formula & space group & system & functional & result & lab value \\
\hline
ZrIrSi & Pnma, #62 & - & DFT-r2SCAN & unit-cell parameter a 6.568 Å; b 3.962 Å; c-axis lattice parameter 7.395 Å; volumetric mass density 10.75 g/cm³; average nearest-neighbor distance 2.566 Å; shortest nearest-neighbor distance 2.444 Å & a = 6.557, b = 3.942, c = 7.413 Å (orthorhombic Co2Si-type, Pnma setting, powder X-ray diffraction, on the paper's own axes) \\
Ti$_{3}$Rh$_{2}$In$_{3}$ & P$\bar{6}$2m, #189 & Ti-site Hf, sublattice concentration 1/9 & DFT-r2SCAN & unit-cell parameter a 7.294 Å; c-axis lattice parameter 3.098 Å; ⟨d$_{NN}$⟩ (dopant site, 12-fold coordination) 2.957 Å; relative change in mean atomic volume 1.399 % & - \\
MoRu$_{3}$ & Cmcm, #63 & - & DFT-PBEsol & unit-cell parameter a 5.443 Å; b 9.402 Å; c-axis lattice parameter 4.310 Å; volumetric mass density 12.02 g/cm³; average nearest-neighbor distance 2.663 Å; average distance from Mo to its 12 nearest neighbors 2.692 Å & - \\
KO$_{2}$Cl & Cmcm, #63 & Cl-site Se, sublattice concentration 1/8 & DFT-HSE06 & unit-cell parameter a 6.212 Å; b 6.529 Å; c-axis lattice parameter 7.463 Å; ⟨d$_{NN}$⟩ (dopant site, 2-fold coordination) 1.677 Å; relative change in mean atomic volume 0.595 % & - \\